DFT-HSE06 predicts that orthorhombic NaMgVO4 (Cmcm) has a calculated energy gap of 5.3 eV.
GW (G0W0@r2SCAN) gives chalcopyrite CdGeP2 (I-42d) a calculated energy gap of 1.6 eV. Experimentally, it has a band gap of 1.72 eV.
DFT-HSE06 predicts that orthorhombic Ba4In6O13 (Iba2) has a calculated energy gap of 1.8 eV.
r2SCAN+U predicts that Fe3O2(BO3) ludwigite (Pbam) has a calculated energy gap of 1.1 eV.
DFT-HSE06 gives MgSnF4 (C2) a calculated energy gap of 4.5 eV.
r2SCAN+U+rVV10 gives alpha-Cu3V2O8 a calculated energy gap of 1.8 eV. Measurements on Cu3V2O8 (P-1) find a band gap of 2.18 eV (powder, diffuse reflectance).
DFT-HSE06 gives rutile SnO2 (P42/mnm) a calculated energy gap of 2.8 eV. In the lab, SnO2 (P42/mnm) shows a band gap of 3.59 eV.
DFT-HSE06 predicts that SrCa4O5 (R-3m) has a calculated energy gap of 5.0 eV.
DFT-HSE06 predicts that Ca3PN (Pm-3m) has a calculated energy gap of 1.6 eV.
DFT-HSE06 predicts that hexagonal LiBH4 (P63mc) has a calculated energy gap of 8.1 eV.
DFT-r2SCAN gives rhombohedral VMnFe4Si2 (R-3m) a calculated energy gap of 0.0 eV.
DFT-HSE06 predicts that orthorhombic RaSbO2Br (Cmcm) has a calculated energy gap of 3.7 eV.